orthorhombic Ru6TiSc5 (space group Cmmm, #65), recoil-free γ-ray resonance absorption by ruthenium-99; r2SCAN meta-GGA; average isomer shift relative to Ru metal -0.09 mm/s
tetragonal InPd14Zr (space group P4/mmm, #123); r2SCAN meta-GGA; average QTAIM atomic volume of Zr 12.1 Å³; average QTAIM atomic volume of Pd 15.8 Å³; average QTAIM atomic volume of In 14.1 Å³
monoclinic MnPbSr2Cl8 (space group P2/m, #10); HSE06 hybrid DFT; largest unsigned sphere-projected magnetic moment among manganese sites 4.53 μB
tetragonal CoMnGe4 (space group I4/m, #87); r2SCAN meta-GGA; magnetic polarization J 0.12 T; Fermi-level spin polarization 34 %
orthorhombic SnCrCuSe4 (space group Imma, #74); r2SCAN meta-GGA; Cr spin moment magnitude (with SOC) 2.92 μB
monoclinic ZrScLa2As4 (space group P2/m, #10); r2SCAN meta-GGA; plasma frequency ωp 3.59 eV; rms electron group velocity at EF 6.94 ×10⁵ m/s; figure of merit ρ0λ 26.6 ×10⁻¹⁶ Ω m²; minimum unscreened plasma frequency 3.50 eV; ωp,max 3.68 eV; product of bulk resistivity and mean free path (ρ0λ) along the optimal axis 26.0 ×10⁻¹⁶ Ω m²
triclinic Tl2Zn(H2P2O7)2·2H2O (space group P-1, #2); r2SCAN meta-GGA; electron effective mass along an axis tilted 11 degrees from [11−1] 0.82 m0; electron effective mass along an axis tilted 22 degrees from [1−1−1] 1.1 m0; electron effective mass along an axis tilted 8 degrees from [101] 1.6 m0
tetragonal InCo4Yb7Ge12 (space group P4/m, #83); r2SCAN meta-GGA; occupation n_5d per Yb atom 2.0; Yb 5d-band center vs. EF (occupied states) -3.97 eV; occupation n_4f per Yb atom 13.7; Yb 4f-band center vs. EF (occupied states) -0.37 eV; occupation n_3d per Co atom 8.0; Co 3d-band center vs. EF (occupied states) -1.76 eV
tetragonal Zn9Pt2Ca (space group I41/amd, #141); r2SCAN meta-GGA; L* (CIELAB colour) 84; a* coordinate in CIELAB color space 3; colour coordinate b* 7; CIELAB chroma 8
orthorhombic MgNaF3 (space group Pnma, #62); r2SCAN meta-GGA; modulus of elasticity in shear 47.0 GPa; Young's modulus (Y) 117 GPa; Poisson's ratio σ 0.25; mass per unit volume 3.12 g/cm^3; incompressibility K 77.9 GPa; universal anisotropy index A^U 0.07; vs lab value: shear modulus = 46.7 GPa (single crystal, Brillouin spectroscopy), density = 3.058 g/cm³ (neighborite, perovskite type, Pcmn, X-ray density), bulk modulus = 75.6 GPa (single crystal, Brillouin scattering)
K8(H6TeO6)(P8O24)·2H2O (space group P-1); r2SCAN meta-GGA; C11 67.7 GPa; C12 20.4 GPa; C13 20.3 GPa; C22 52.6 GPa; C23 20.4 GPa; C33 33.2 GPa
cubic IrLaP (space group P213, #198), recoil-free γ-ray resonance absorption by iridium-193; r2SCAN meta-GGA; δIS (Ir, rel. to Ir metal) 0.68 mm/s
tetragonal ordered In0.75Ga0.25 (space group P4/mmm, #123); r2SCAN meta-GGA; L* (CIELAB colour) 96; a* coordinate in CIELAB color space 0.00; colour coordinate b* 0.00; CIELAB chroma 1
BaSr3Ni (space group I4mm); r²SCAN+rVV10; abs(CQ) for Ni 8.63 MHz; max. NQR freq. (Ni) 4.32 MHz
monoclinic Mo3Hf2Si4 (space group P21/c, #14); r2SCAN meta-GGA; computed Eg (with SOC) 0.00 eV
Ru2OF5 (space group P3121); r²SCAN shifted to the HSE06 gap; computed absorption edge offset above Eg 0.04 eV; direct absorption onset at α = 10 μm⁻¹ 1.81 eV; α_dir(589 nm) 32 per μm; photovoltaic efficiency limit of a 0.5 μm film from direct optical transitions 27.1 %
K2SnI4 (space group Cmmm); r²SCAN+rVV10 shifted to the HSE06 gap; refractive index along the a axis at 589 nm 2.09; index of refraction for b-polarized light (589 nm) 2.12; index of refraction for c-polarized light (589 nm) 2.18
orthorhombic Ir6WMg5 (space group Immm, #71); r2SCAN meta-GGA; modulus of elasticity in shear 95.5 GPa; Young's modulus (Y) 243 GPa; Poisson's ratio σ 0.27; mass per unit volume 13.7 g/cm^3; incompressibility K 179 GPa; universal anisotropy index A^U 0.33
tetragonal NiCaAsN (space group P4/nmm, #129); r2SCAN meta-GGA; occupation n_2p per N atom 4.5; N 2p-band center vs. EF (occupied states) -3.41 eV
C20H24CuN2O4 (space group P-1); r²SCAN+rVV10; B/G ratio 2.14; vl 4.17 km s⁻¹; S-wave velocity VS 2.23 km s⁻¹; vm 2.50 km s⁻¹; TD 366 K; lower limit of lattice thermal conductivity 1.2 W/m-K
tetragonal GaAu5Mg4 (space group P4/mmm, #123); r2SCAN meta-GGA; mass per unit volume 11 g/cm^3
rhombohedral PaOSCl (space group R3m, #160); r²SCAN+rVV10; me* 6.60 m0
triclinic Bi4O7 (space group P-1, #2); r²SCAN shifted to the HSE06 gap; computed absorption edge offset above Eg 0.22 eV; direct absorption onset at α = 10 μm⁻¹ 2.98 eV; α_dir(589 nm) 0.00 per μm; photovoltaic efficiency limit of a 0.5 μm film from direct optical transitions 12.5 %
rhombohedral AgSbS3 (space group R-3, #148); r²SCAN+rVV10; ⟨q_Bader⟩(Ag) 0.45 e; ⟨q_Bader⟩(Sb) 1.69 e; ⟨q_Bader⟩(S) -0.71 e